First-principles data

| Crystal | Symmetry | System | observed | Theory | Remark | Result |
|---|---|---|---|---|---|---|
| As1 Cu2 S4 | I4̄2m | - | - | r2SCAN+rVV10 | - | bulk modulus B_0 48 GPa |
| Ca1 Ni1 O8 P2 Sr1 | P1̄ | - | - | r2SCAN+U | - | mass density 3.86 g/cm^3; formation energy ΔE_cp relative to the most competing phases 22 meV per atom |
| Ge2Te3 | R-3m | - | - | vdW-DF3-opt2 | - | V/N 27.1 A^3/atom |
| Mo3 O8 Sr2 | P6₃mc | (0001) facet | - | r2SCAN+U | may be polar | surface energy per unit area 0.87 J/m² |
| defect chalcopyrite HgAl₂Te₄ | - | - | - | r2SCAN meta-GGA | - | formation energy from the elements -0.48 eV per atom |
| Bi3 Sb1 Te6 | R3̄m | - | Bi1.5Sb0.5Te3 (alloy, R-3m): thermal conductivity = 0.79 W/(m K) (single crystal, in the basal plane, 298 K, lattice part, p-type) | r2SCAN+rVV10 | - | r2SCAN phonon thermal conductivity in the a direction at 300 K from Boltzmann transport theory 1.57 W/mK; b-axis κ_l at T = 300 K obtained by solving the BTE with the r²SCAN functional 1.57 W/mK; lattice thermal conductivity κ_L in the c direction at 300 K from the phonon BTE with the r2SCAN functional 0.59 W/mK; phonon mean free path at which the normalized cumulative κ_L reaches 0.5 (BTE with r2SCAN, T = 300 K) 32.3 nm; isotropic average of the lattice thermal conductivity tensor at 300 K without isotopic disorder (phonon Boltzmann equation, r2SCAN meta-GGA) 1.25 W/mK; τ_4ph⁻¹/τ_tot⁻¹ for heat-carrying modes (r2SCAN-BTE, T = 300 K) 6.5 % |
| N8 Sc3 Zr5 | R3̄m | - | - | r2SCAN meta-GGA | - | highest zone-centre vibrational wavenumber excluding the longitudinal-optical (LO) shift 554 cm^-1; frequency of the lowest-lying optical mode 170 cm^-1; phonon ω_rms 382 cm^-1 |
| Zn₃(AsO₄)₂ (zinc arsenate) | P2₁/c | - | volume = 13.25 Å³/atom (diffraction) | HSE06 hybrid DFT | - | V/N 13.5 A^3/atom |
| Al1 Hf4 P1 | P4/mcc | - | - | r2SCAN meta-GGA | - | mass density 11.34 g/cm^3; formation energy ΔE_cp relative to the most competing phases 43 meV per atom; electronic density of states at the Fermi level N(E_F) 0.39 per eV per atom |
| SrLa2Bi2Mg3O12 | P1 | - | - | r2SCANh | - | net magnetization 0.00 Bohr magnetons per atom |
| Ba1 Cu2 S2 | Pnma | - | band gap = 2.3 eV (α) | HSE06 hybrid DFT | - | calculated direct band gap 2.14 eV; mass density 5.58 g/cm^3; formation energy ΔE_cp relative to the most competing phases -20 meV per atom |
| Cd2 Mg2 Se1 Te3 | C2 | - | - | HSE06 hybrid DFT | - | calculated band-gap energy 2.32 eV |
| Ba3 C3 Co1 N3 | P6₃/m | (112̄0) facet, spin polarisation off | - | r2SCAN meta-GGA | - | surface energy per unit area 0.57 J/m² |
| Br3 Os2 Th4 | P3̄m1 | - | - | vdW-DF-cx | - | net magnetization 0.00 Bohr magnetons per atom |
| AlSb | F-43m | temperature: 900, carriers: electrons, doping: 19 | - | AMSET, without screening, in r2SCAN with spin-orbit coupling | - | AMSET thermopower at n = 10¹⁹ cm⁻³ and T = 900 K -481 μV/K |
| Au3 Ca1 Sc2 | P4/mmm | - | - | r2SCAN meta-GGA | - | formation energy from the elements -0.85 eV per atom |
| Pd2 Te3 | R3̄m | (0001) facet | - | r2SCAN+rVV10 | - | surface energy per unit area 0.35 J/m² |
| Mg3Zr2O7 | Cmcm | - | - | HSE06 hybrid DFT | - | calculated band-gap energy 4.63 eV |
| S1 Se1 Zr1 | P3̄m1 | - | - | rev-vdW-DF2 | - | net magnetization 0.00 Bohr magnetons per atom |
| PdP2O6 | Pmna | - | - | r2SCAN meta-GGA | - | formation energy from the elements -1.87 eV per atom |
| Ag2 Co1 Cu1 O4 | P2/m | spin polarisation off | - | r2SCAN+U+rVV10 | - | calculated band-gap energy 0.00 eV |
| Ga1 In1 Mg1 O4 | R3m | - | - | DD-r2SCANH with spin-orbit coupling | - | calculated band-gap energy 5.01 eV |
| Cu1 Pt2 S4 | P2/m | - | - | r2SCAN meta-GGA | - | mass density 7.71 g/cm^3; formation energy ΔE_cp relative to the most competing phases -8 meV per atom; E_coh per atom 4.31 eV per atom |
| Ca2BiF | P21/c | (001) surface | - | r2SCAN meta-GGA | - | surface energy per unit area 0.44 J/m² |
| CrB-type scandium monosilicide | - | spin-orbit: if heavy | - | r2SCAN meta-GGA | - | phonon-limited resistivity at 300 K along the most conductive direction (r2SCAN, with any spin-orbit correction) 8.71 micro-ohm cm; resistivity anisotropy ρ_max/ρ_min (r2SCAN, with any spin-orbit correction) 5.42; electrical resistivity due to phonon scattering at 77 K in the Ziman approximation, using r2SCAN with any correction for spin-orbit interaction 1.43 micro-ohm cm; temperature coefficient of the phonon-limited resistivity at 300 K (r2SCAN, with any spin-orbit correction) 0.411 % per K; Drude scattering time τ at 300 K 17.2 fs; unscreened plasma frequency ω_p from the r²SCAN functional 4.01 eV |
| Al2 Ge1 S1 | I4̄2d | - | - | strained cells' stresses (r2SCAN+rVV10) | - | longitudinal (P-wave) modulus fed into AMSET 121 GPa |
| Ga3AlP4 | I-42m | - | - | r2SCAN, of the electrons alone, at long wavelengths | - | linear birefringence 0.001; refractive index 2.965 |
| Ta4Ni2C | Fd-3m | - | - | r2SCAN meta-GGA | - | calculated band-gap energy 0.00 eV |
| Ga1 La1 Te2 | R3̄m | - | - | r2SCAN meta-GGA | - | electronic part of the relative permittivity at the r²SCAN level 9.93 |
| B1 sodium chloride | - | - | - | HSE06 hybrid DFT | - | net magnetization 0.00 Bohr magnetons per atom |
| Y3GaTe2 | Immm | - | - | HSE06 hybrid DFT | - | phonon MFP at 50% of cumulative κ_L at 300 K from the HSE06 Boltzmann transport equation 29.5 nm; four-phonon scattering rate normalized to the total rate for heat-carrying phonons at 300 K (BTE at the HSE06 level) 11.2 % |
| BeCr₂O₄ (beryllium chromite) | Pnma | - | - | Boltzmann equation in r2SCAN+U | without scattering by spins | κ_L,max/κ_L,min at 300 K from the r²SCAN+U phonon BTE 1.31; κ_lat along the lowest-conductivity axis (T = 300 K, BTE, r²SCAN+U) 40.55 W/mK; κ_l,avg (300 K, phonon BTE, r2SCAN+U) 47.72 W/mK |